Computed values

Within CHGNet 0.3.0 (machine-learned potential), rock-salt NbC (Fm-3m) is found to have a volume of 11.4 Å³/atom. Experiment gives it a volume of 11.16 Å³/atom (diffraction).
ZrGeSiO6 (P2) (at 10 GPa) was studied in DFT (PBEsol), where its volume equals 16.3 Å³/atom.